Computed values

Formula, Space group, Case, Method, Remark, Result, lab value
Pb4CGe3, P-4m2, "+3% biaxial strain in the (001) plane, other dimensions held", r2SCAN meta-GGA, -, "mean density of states in a window of roughly ±0.2 eV centred on EF 0.256 states/eV per atom; E_strained − E_unstrained 16.28 meV/atom; average in-plane normal stress (+ tensile, − compressive) 2.829 GPa", -
TiPb, "Cmcm, no. 63", -, r2SCAN meta-GGA, without LO-TO splitting, ω_max(Γ) 249 cm⁻¹, -
MgHg₃SeTe₃, "Amm2, no. 38", -, HSE06 hybrid DFT, -, calculated bandgap 0.30 eV, -
Pd₂In₃, "P-3m1, no. 164", under uniaxial strain of -1% in the [11-20] direction, HISS, -, mean density of states in a window of roughly ±0.2 eV centred on EF 0.220 states/eV per atom; E_strained − E_unstrained 0.669 meV/atom; uniaxial normal stress (compression negative) -1.137 GPa, -
Ga₅N₂P₃, "R3m, no. 160", -, r2SCAN meta-GGA, -, a 3.600 Å; length of lattice vector c 44.18 Å; D_calc 4.718 g/cm³; avg. NN distance rNN 2.128 Å, -
Ge4S5Te3, P3m1, -, rVV10, -, cell volume per atom 23.8 Å3/atom, -
EuAuGe, P-6m2, -, r2SCAN meta-GGA, -, cell volume per atom 22.8 Å3/atom, EuAuGe (Imm2): volume = 22.27 Å³/atom (diffraction)
RbNa2NbO4, I-42m, -, r2SCAN meta-GGA, -, cell volume per atom 16.8 Å3/atom, -
Zn₂OS, "I-42d, no. 122", -, DFT-LDA, -, CBM effective mass 0.15 m_e, -
Ga₃AlP₂Sb₂, "R3m, no. 160", under uniaxial strain of -2.4% in the [11-20] direction, GGA-PBEsol, -, lowest zone-center optical phonon frequency (negative if imaginary) 37.69 cm⁻¹, -
ScCu₅S, "P4/mmm, no. 123", -, r2SCAN meta-GGA, -, calculated bandgap 0.00 eV, -
CsRb₂MgI₅, "Immm, no. 71", -, GGA-PBEsol, -, θD^el 107.7 K, -
SrTaP₂O₈, "C2/m, no. 12", -, r2SCAN+D3(BJ)-ATM, -, mean density of states in a window of roughly ±0.4 eV centred on EF 0.318 states/eV per atom, -
InB₃P₃Sb, "P3m1, no. 156", -, SevenNet-0 (machine-learned potential), -, lowest zone-center optical phonon frequency (negative if imaginary) 47.07 cm⁻¹, -
MgIn₂SnAs₄, "I-42m, no. 121", +0.5% (001) biaxial strain, HSE06 hybrid DFT, -, calculated bandgap 0.79 eV, -
GaIn₃As₄, "P2/m, no. 10", -, r2SCAN meta-GGA, -, a 6.693 Å; b-axis lattice constant 3.911 Å; length of lattice vector c 6.805 Å; D_calc 6.655 g/cm³; avg. NN distance rNN 2.759 Å; lattice parameter β (conventional cell) 90.53 deg, -
L10-ordered IrMn, -, -, rSCAN, -, mean density of states in a window of roughly ±0.4 eV centred on EF 1.112 states/eV per atom; maximum atom-resolved spin moment 3.404 Bohr magnetons, -
Ba₂Zn₂OSe₂F₂, "I4/mmm, no. 139", -, r2SCAN meta-GGA, -, cell volume per atom 19.3 Å3/atom, -
KYSSe, "R3m, no. 160", -, G0W0+BSE, -, binding energy Eb of the lowest-energy direct exciton 0.560 eV; lowest dipole-allowed exciton energy 3.870 eV; refractive index at 589 nm including excitonic effects 2.345, -
Sn2TiTe6, R-3, -, optB88-vdW, -, formation energy -0.33 eV per atom, -
BaCu₂Ni, "R3m, no. 160", -, r2SCAN+SOC, -, mean density of states in a window of roughly ±0.2 eV centred on EF 0.549 states/eV per atom; Fermi-surface average of vF 4.914 10⁵ m/s, -
Be₂PN₃, "Cmc2₁, no. 36", "uniaxial [001] strain of +1.5%, laterally clamped", MACE-MPA-0 (machine-learned potential), -, E_strained − E_unstrained 2.974 meV/atom; uniaxial normal stress (compression negative) 7.941 GPa, -
RbKAuAs, "Ama2, no. 40", -, r2SCAN meta-GGA, -, lowest zone-center optical phonon frequency (negative if imaginary) 42.21 cm⁻¹, -
NbWSi, "Fmmm, no. 69", lattice parameters set to HfWSi values, GGA-PBEsol, -, mean density of states in a window of roughly ±0.2 eV centred on EF 0.832 states/eV per atom; unscreened plasma energy averaged over polarisation directions 4.235 eV; direction-averaged ρλ 10.75 10⁻¹⁶ Ω m², -